Computed values

Pb4Sn2Ta2O13 (Imm2) by GGA-PBEsol => V/N 14.2 Å³/atom
2H-GaP, +2.4% uniaxial deformation along [11-20] by GGA-PBEsol (remark: doubtful) => mean high-frequency relative permittivity 10.50, direction-averaged n(0) 3.241 [experiment: unstrained GaP (F-43m): electronic permittivity 9.11; unstrained GaP (zinc blende, F-43m): refractive index 3.452 (at 545 nm)]
ordered GeS<sub>0.5</sub>Se<sub>0.5</sub> (Pmc2<sub>1</sub>, orthorhombic) by rVV10 => compression modulus 29 GPa
Nb<sub>3</sub>Ir (Pm-3n, cubic) by GGA-PBE => lowest zone-centre optic mode frequency (negative when imaginary) 107.2 cm⁻¹
calcite-type AlBO<sub>3</sub> by GGA-PBEsol => enthalpy of formation -2.79 eV/atom
ordered Ga<sub>0.5</sub>Al<sub>0.5</sub>As (P3m1, trigonal) by GGA-PBE => V/N 23.8 Å³/atom
Na<sub>3</sub>Cr<sub>3</sub>GeO<sub>8</sub> (P2/m, monoclinic), +2% uniaxial deformation along [010] by PET-OMat-S (machine-learned potential) => strain energy 3.456 meV atom⁻¹, stress along the uniaxial loading direction (positive for tension) 4.863 GPa
V3As2O8 (P-1) by r²SCAN => magnetic moment 0.00 μB/atom
CrMoC<sub>2</sub> (P4/mmm, tetragonal) by GGA-PBE => V/N 9.7 Å³/atom
Na<sub>2</sub>La<sub>2</sub>Si<sub>3</sub>O<sub>10</sub> (I4/mmm, tetragonal) by GGA-PBE => hole eff. mass (directional harmonic avg.) 1.287 m_0
VSi<sub>4</sub>C<sub>4</sub>Sn (P3m1, trigonal) by PET-OMat-S (machine-learned potential) => enthalpy of formation 0.29 eV/atom
alpha-CsCl by GW (G₀W₀@PBE) => calculated E<sub>gap</sub> 7.95 eV [experiment: band gap 8.3 eV (CsCl type, mostly low-temperature values)]
RuIr<sub>2</sub>NbO<sub>8</sub> (Cmm2, orthorhombic), ε<sub>biax</sub> = +1% in the (001) plane, all other strains zero by SevenNet-l3i5 (machine-learned potential) => strain energy 2.975 meV atom⁻¹, average of the two in-plane principal stresses (tension taken as positive) 4.146 GPa
ZrMoSe<sub>4</sub>, two-dimensional crystal, in-plane uniaxial ε = +2%, ⊥ shortest lattice translation by GGA-PBE => calculated E<sub>gap</sub> 0.00 eV
HfZrS4, sheet, +2% biaxial strain in its plane by GGA-PBE => ionisation energy 6.43 eV
PbCuHfO<sub>4</sub> (I4mm, tetragonal) by MACE-MPA-0 (machine-learned potential) (remark: without LO-TO splitting) => top zone-centre optical mode 649 cm⁻¹